DFT results

When ordered Cs$_{2}$CdSn$_{0.5}$Si$_{0.5}$ in Amm2, #38 is calculated with SCAN, the mean electron mass is 0.46 m_e.
When SnTiTe4 in P2/m (at 1.5 GPa) is calculated with rVV10, the density of states within about 0.2 eV of the Fermi level is 0.607 states/eV per atom.
When alpha-SnS in Pnma, #62 (-1.5% biaxial strain parallel to (001)) is calculated with PET-OMat-S (machine-learned potential), the volume is 25.5 Å³/atom. As measured, unstrained SnS (Pnma) has a volume of 24.31 Å³/atom (diffraction).
When ordered In$_{0.5}$Ga$_{0.5}$As$_{0.5}$Sb$_{0.5}$ in Pmm2, #25 (ε_[100] = -4.5%, uniaxial) is calculated with DFT-r2SCAN, the energy relative to the unstrained cell is 15.48 meV/atom and the uniaxial stress, positive in tension is -3.756 GPa.
We ran DFT-PBEsol on C$_{4}$VMo$_{7}$ in P3m1, #156 and found that its longitudinal speed of sound in a polycrystal is 7.430 km/s, its transverse speed of sound in a polycrystal is 4.162 km/s and its elastic Debye temperature is 601.5 K.
When NaCdIrH$_{6}$ (sodium cadmium iridium hydride) in F$\bar{4}$3m, #216 (at p = 2.5 GPa) is calculated with HISS+SOC, the volume is 8.9 Å³/atom.
We ran DFT (LDA) on Sb$_{3}$AsNb$_{4}$O$_{16}$ in P1, #1 (remark: doubtful) and found that its mean electron mass is 1.80 m_e.
When Ca$_{3}$AlO (calcium aluminum oxide) in Pm$\bar{3}$m, #221 (ε_[110] = -1%, uniaxial) is calculated with HSE03, the density of states within about 0.2 eV of the Fermi level is 0.540 states/eV per atom.
We ran SevenNet-0 (machine-learned potential) on In3GaSbAs3 in Amm2 (+1.2% biaxial strain in the (100) plane) (remark: without LO-TO splitting) and found that its top optical phonon is 189 cm-1.
We ran DFT (LDA) on BaBi$_{2}$S$_{3}$O$_{3}$ in Cm, #8 and found that its volume is 20.8 Å³/atom.
We ran DFT-PBEsol on NiCu$_{3}$ intermetallic in Pm$\bar{3}$m, #221 (keeping the PtCu$_{3}$ lattice) and found that its density of states within about 0.2 eV of the Fermi level is 0.703 states/eV per atom, its mean Fermi velocity is 3.784 10⁵ m/s, its largest spin moment on one atom is 0.000 μB, its Drude plasma energy (mean over directions) is 5.633 eV and its resistivity times mean free path, ρλ (mean over directions) is 8.336 10⁻¹⁶ Ω m².
When Sc$_{2}$NiAl intermetallic in Pmm2, #25 is calculated with PBEsol+DMFT, the largest lasting moment of a d shell in the paramagnet is 0.057 μB, the largest instantaneous moment of a d shell is 1.034 μB and the mass enhancement of the quasiparticles is 1.110.
When TiVGe in P4/nmm is calculated with WC (remark: doubtful: it includes the strain energy of another functional's geometry), the energy of formation is -0.61 eV/atom.
We ran DFT-PBEsol on NiAs-type SnCu (-1% biaxial strain parallel to (0001)) and found that its lowest optical phonon at the zone centre (negative if imaginary) is 119.1 cm⁻¹.
When LaNiAuGa intermetallic in R3m, #160 is calculated with SevenNet-0 (machine-learned potential) (remark: without LO-TO splitting), the top optical phonon is 196 cm-1.
We ran rVV10 on InGaSe3 in P21/m and found that its shear modulus (Hill average) is 9.18 GPa, its Young's modulus (Hill average) is 24.71 GPa and its Poisson's ratio (Hill average) is 0.347.
We ran PET-OMat-S (machine-learned potential) on YHfPt$_{4}$Si$_{2}$ (yttrium hafnium platinum silicide) in P$\bar{6}$m2, #187 and found that its elastic constant C44 is 72.31 GPa, its Poisson's ratio (Hill average) is 0.334, its longitudinal speed of sound in a polycrystal is 4.281 km/s, its transverse speed of sound in a polycrystal is 2.138 km/s and its elastic Debye temperature is 274.7 K.
We ran r2SCAN+SOC on In$_{2}$GaAsSb$_{2}$ in P$\bar{4}$m2, #115 and found that its volume is 30.8 Å³/atom.
We ran mTASK on Ga$_{2}$Al$_{3}$P$_{2}$Bi$_{3}$ in R3m, #160 and found that its mean electron mass is 0.04 m_e.
We ran DFT (LDA) on L12 TiCo$_{3}$ (remark: doubtful) and found that its net moment is 0.68 μB/atom.
We ran DFT-r2SCAN on HfZnNiAl in F-43m and found that its volume is 14.7 Å³/atom.
We ran SevenNet-0 (machine-learned potential) on SnZnO$_{2}$ (tin zinc oxide) in I4$_{1}$/amd, #141 and found that its lowest optical phonon at the zone centre (negative if imaginary) is -274.8 cm⁻¹.
We ran MACE-MPA-0 (machine-learned potential) on ordered Mg$_{0.5}$Cd$_{0.25}$Zn$_{0.25}$S in P$\bar{4}$m2, #115 and found that its elastic constant C44 is 28.49 GPa, its Poisson's ratio (Hill average) is 0.341, its longitudinal speed of sound in a polycrystal is 5.197 km/s, its transverse speed of sound in a polycrystal is 2.556 km/s and its elastic Debye temperature is 299.9 K.
We ran PET-OMAD-S (machine-learned potential) on CaSnSSe in Pmm2, #25 and found that its shear modulus (Hill average) is 24.27 GPa, its Young's modulus (Hill average) is 61.49 GPa, its Poisson's ratio (Hill average) is 0.267, its longitudinal speed of sound in a polycrystal is 4.094 km/s, its transverse speed of sound in a polycrystal is 2.308 km/s and its elastic Debye temperature is 262.9 K.